Calculated properties

formula	space group	system	functional	cell volume per atom [Å^3/atom]	observed
CdHgC₂O₆	R3̄	+1.5% equibiaxial strain in (0001)	PBE	13	-
fcc lithium	-	-	revPBE	21	volume = 21.35 Å³/atom (diffraction)
cubic barium stannate	-	+1% equibiaxial strain in (111)	PET-OMAD-S (machine-learned potential)	14	unstrained BaSnO3 (Pm-3m): volume = 13.87 Å³/atom (diffraction)
FeCaF₄	I4/mcm	+1.2% equibiaxial strain in (001)	PBEsol	13	-
Sn₂GeGa₅	P3m1	-	PBEsol	24	-
Al₃Co	P4/mmm	uniaxially strained by -1.2% along [100]	PBE	14	-
WV₂TiN₄	Pmm2	+1.6% equibiaxial strain in (001)	PBE	10	-
CaZrTe3	P63/mmc	-	PBE	33	-